tetragonal rutile vanadium dioxide, (101)-oriented surface, 9.5 Å thin film by r2SCAN → magnetic moment per atom 0.33 μ_B/atom
atokite (Pd3Sn), Sn-site Rh (Rh_Sn), 1 in every 8 substituted by AM05 (remark: doubtful: it includes the strain energy of another functional's geometry) → ΔE_sub 3.12 eV
Ca1 Hf1 Ir1 (P4/nmm), (100)-oriented surface, 4.5 Å thin film by r2SCAN → WF 2.62 eV
Bi2 Pb2 Se5 (P-3m1), Pb-site Sb (Sb_Pb), 1 in every 8 substituted by r2SCAN+rVV10 → unit-cell edge length a 4.230 Å, c lattice constant 16.80 Å, average distance from the dopant site to its 6 nearest neighbors 2.927 Å, per-atom volume change ΔV/V0 -0.312 %
Au5Sn (R32), Sc substituting for Sn, 1 in 4 by HSE06 (remark: doubtful) → ΔE_sub -2.22 eV
In1 S2 Se1 Y1 (Cm) by optB88-vdW (remark: doubtful: it includes the strain energy of another functional's geometry) → energy of mixing ΔE_mix (reference states: YInSe3 and YInS3, both in space group P3m1) 32.04 meV atom⁻¹
ordered In0.5Ga0.5F3 (R-3), (11-20)-oriented surface, 10.3 Å thin film by HISS (remark: doubtful: it includes the strain energy of another functional's geometry) → surface energy per unit area 0.78 J/m²
Cu2 Mo1 Pd5 (Fmmm) by r2SCAN → ρ 11.15 g/cm³, mean nearest-neighbour distance 2.645 Å, Cu–neighbour distance averaged over the 12 closest atoms 2.680 Å
CaAu3Sn3 (P21/m), (010) surface, 4.7 Å film by vdW-DF2 (remark: doubtful: it includes the strain energy of another functional's geometry) → surface energy per unit area 0.52 J/m²
yttrium orthoaluminate (Pnma) by r2SCAN+D3(BJ)-ATM → volume per atom 10.1 Å^3/atom [experiment: YAlO3 (P63/mmc): volume = 12.34 Å³/atom (diffraction)]
Al1 C1 Ta1 Zr1 (P6_3mc), (10-10)-oriented surface, 5.5 Å thin film by HSE12s (remark: doubtful: it includes the strain energy of another functional's geometry) → surface energy per unit area 2.63 J/m²
Fe1 Hf3 Pt12 (P4/mmm), neutral Pt antisite on the Hf site (Pt_Hf) (site 1 of 2), 32 atoms per supercell by r2SCAN → mean density of states in a window of roughly ±0.4 eV centred on EF 0.618 states/eV per atom, spin polarization near the Fermi level -14.84 %, highest spin moment of any atom 3.704 μ_B
K3OBr (P4/mbm), (100) surface, 14.5 Å film by PBEsol → surface energy per unit area 0.26 J/m²
AgSn4Se5 (I4/m) by PET-OMAD-S (machine-learned potential) → K0 54 GPa
As1 K1 Rb2 (P6_3/mmc), (0001)-oriented surface, 10.7 Å thin film by HSE06 → E_vac − E_CBM 1.57 eV
Cs1 K2 O8 P2 Sc1 (P-3m1), K-site Ca (Ca_K), 1 in every 4 substituted by r2SCAN → highest spin moment of any atom 0.433 μ_B
Ni2 Si2 Ta1 Ti1 (Amm2), (010)-oriented surface, 3.9 Å thin film by LDA → theoretical band gap 0.00 eV
Ag1 Sr2, (101) film, thickness of about 10 Å, with substitution of the outermost Sr by Ba by r2SCAN → WF 2.30 eV
RbYTlInI6 (R3) by MS-PBEl → enthalpy of formation -1.16 eV atom⁻¹
Ca5 Sb1 Sn2 (I4/mcm), neutral Sn antisite on the Ca site (Sn_Ca) (9-fold site), relative to the pure elements, supercell of 32 atoms by SevenNet-0 (machine-learned potential) → formation energy E_f 0.69 eV
ordered Hf1.5Ti0.5IrAl8 (I4mm) by HSE06 → mean density of states in a window of roughly ±0.4 eV centred on EF 0.313 states/eV per atom, energy of mixing ΔE_mix (reference states: Hf2IrAl8 and Ti2IrAl8, both in space group P4/mmm) 2.342 meV atom⁻¹
In5 N3 P2 (R3m), (11-20)-oriented surface, 7.5 Å thin film by LDA → theoretical smallest direct gap 0.567 eV
rubidium tellurate (I4/mmm), O-site F (F_O) (next to 2 Te), 1 in every 20 substituted by r2SCAN → unit-cell edge length a 4.074 Å, c lattice constant 14.04 Å, average distance from the dopant site to its 2 nearest neighbors 2.265 Å, per-atom volume change ΔV/V0 3.082 %
TeAsCl (P3m1) by HISS → theoretical band gap 1.93 eV